Fe2(SeO3)3 (iron(III) selenite) (space group P6_3/m) was studied in optB88-vdW (remark: in its own antiferromagnetic order), where its magnetic moment equals 0.00 μB/atom.

L21 Cu2MnAl was studied in SCAN, where its heat of formation equals -0.27 eV atom⁻¹.

rock-salt NaCl (space group Fm-3m) (at the r2SCAN geometry) was studied in AFQMC (remark: in a supercell of 8 atoms, carried to the infinite crystal by the RPA), where its cell volume per atom equals 21.8 Å³/atom. As measured, it has a volume of 22.19 Å³/atom (diffraction).

Magnéli phase V5O9 was studied in HSE06+D3, where its computed direct band gap equals 1.49 eV. As measured, V5O9 (P-1) has a band gap of 0.2 eV.